First-principles data

PBEsol run on Fr2SbIBr4 [I4mm] finished: elastic stiffness constant C13 = 7.63 GPa, elastic stiffness constant C33 = 14.51 GPa, elastic stiffness constant C44 = 7.06 GPa, Poisson's ratio νH in the Hill approximation = 0.264, polycrystalline P-wave velocity = 1.821 km/s, shear sound speed (polycrystalline) = 1.032 km/s
LDA run on V2MoN3 [R32] finished: density of states N(E) averaged over approximately EF ± 0.2 eV = 0.412 states/eV per atom
M06 run on Ba2MgTeO6 [Fm-3m] finished: calculated VBM–CBM gap = 4.95 eV
r²SCAN run on YCu [Pm-3m] finished: density of states N(E) averaged over approximately EF ± 0.4 eV = 0.614 states/eV per atom, VRH shear modulus G = 37.17 GPa, modulus of elasticity (Hill average) = 95.62 GPa, elastic stiffness constant C11 = 124.5 GPa, elastic stiffness constant C12 = 49.69 GPa, elastic stiffness constant C44 = 37.02 GPa [observed: C11 = 113.4 GPa (300 K, experiment quoted from Morris et al. 2004), C12 = 48.4 GPa (300 K, experiment quoted from Morris et al. 2004), C44 = 32.3 GPa (300 K, experiment quoted from Morris et al. 2004)]
MACE-MPA-0 (machine-learned potential) run on Zr4GeSi [I422], (100) in-plane biaxial strain of -3% finished: energy relative to the unstrained structure = 25.48 meV atom⁻¹, average in-plane stress (σxx + σyy)/2 (tensile > 0) = -7.164 GPa
PBEsol run on TiFeB2 [Amm2] finished: lowest zone-centre optic mode frequency (negative when imaginary) = 239.1 cm-1
HSE06+D3(BJ) run on Hf2SnS2Se4 [P3m1] finished: lowest zone-centre optic mode frequency (negative when imaginary) = 22.48 cm-1
PET-OMat-S (machine-learned potential) run on Na2Be2PAs [P-6m2] finished: VRH shear modulus G = 35.46 GPa, modulus of elasticity (Hill average) = 85.36 GPa, elastic stiffness constant C11 = 159.7 GPa, elastic stiffness constant C12 = 40.00 GPa, elastic stiffness constant C13 = 8.00 GPa, elastic stiffness constant C33 = 60.37 GPa